crystal  space group  functional  volume per atom [Å^3/atom]  expt.
PbS (lead sulfide)  I4/mmm  rev-vdW-DF2  26.5  PbS (Fm-3m): volume 25.98 Å³/atom (200 K, diffraction)